Computed values

KLiTe in P6_3/mmc by HSE06+D3 -> volume per atom 28 Å^3/atom [experiment: KLiTe (P4/nmm): volume 30.12 Å³/atom (diffraction)]
In4S3 in Pnma by r²SCAN -> volume per atom 29 Å^3/atom
Ca2AgO3 in P-1 by HSE06 -> volume per atom 14 Å^3/atom
Sr2AlSiO6 in Fm-3m by r²SCAN -> volume per atom 10 Å^3/atom